Simulation summary

1. Bi2Te3 (Fdd2), +2% biaxial strain in the (100) plane: PBEsol+D3 computed E_g^dir 0.507 eV [measured: unstrained Bi2Te3 (R-3m): smallest direct gap 0.18 eV]
2. Al7Ir5 (P3m1): HSE06 density of states N(E) averaged over approximately E_F ± 0.4 eV 0.400 states/eV per atom
3. rutile-type PdF2 (P42/mnm), TiO2 (rutile) type input geometry: HSE06 (remark: doubtful: it includes the strain energy of another functional's geometry) formation energy per atom -1.13 eV atom⁻¹ [measured: formation enthalpy -495 kJ/mol, or -1.71 eV per atom (at 298 K, by solution calorimetry)]
4. LaGaAsBi (C2221): PBEsol formation energy per atom -0.71 eV atom⁻¹
5. Ru2CoPt4Cu (P4/mmm), -0.5% biaxial strain in the (001) plane: rVV10 elastic strain energy 0.660 meV atom⁻¹, avg. in-plane stress (+ = tension) -1.572 GPa
6. C6H4F4Br2P2 (P-1): HSE06+D3 largest C–ligand distance in the first coordination shell 1.343 Å
7. Cd2Sn2SiO8 (C2/m): PBEsol+D3(BJ) formation energy per atom -1.61 eV atom⁻¹
8. SrHOF (P63mc): PBEsol volume 13.1 Å3/atom
9. IrSn2 (Fm-3m): r²SCAN volume 21.6 Å3/atom [measured: volume 21.22 Å³/atom (diffraction)]
10. YInS2 (Cmme): PET-MAD-S 1.6 (machine-learned potential) K_0 48 GPa
11. NiCoSe3 (Cmc21): PBEsol density of states N(E) averaged over approximately E_F ± 0.2 eV 0.689 states/eV per atom
12. Ga2SeTe2 (Imm2): PBEsol (remark: doubtful) average ε_∞ 10.58, long-wavelength refractive index n_∞ averaged over polarisation directions 3.253